Calculated properties

When L12 GaFe3 (Pm-3m) is calculated with DFT (r2SCAN), the K0 is 175 GPa. When hexagonal TaInSe2 (P-6m2) is calculated with DFT (r2SCAN), the K0 is 49 GPa. We ran DFT (r2SCAN) on tetragonal PbCo2Zr2 (P4/mbm) and found that its K0 is 124 GPa. When perovskite IrSrO3 (100) is calculated with RPBE, the ΔE_O (RPBE) is 1.403 eV. When tetragonal Ni2SrGe2 (103) (I4/mmm) is calculated with DFT (r2SCAN), the F adsorption energy (r2SCAN) is -1.972 eV. We ran hybrid DFT (HSE06) on triclinic AuZn16Si15O48 (P1) and found that its calculated band gap Eg is 1.84 eV. We ran DFT (r2SCAN) on the (112) surface of Ta2Mo3 (I4/mmm) and found that its surface energy σ is 3.21 J m-2. We ran a learned potential, on a structure that the potential relaxed and DFT didn't on cubic CoAs3 (cobalt triarsenide) (Im-3) and found that its MLIP-relaxed volume (no DFT relaxation) is 17.08 Å^3/atom, its ΔEf with both energy and relaxation from an ML potential instead of DFT is -0.349 eV per atom and its MLIP energy above competing phases (MLIP-relaxed structure, no DFT relaxation) is -66 meV per atom. In the lab, it shows a volume of 17.20 Å³/atom (diffraction).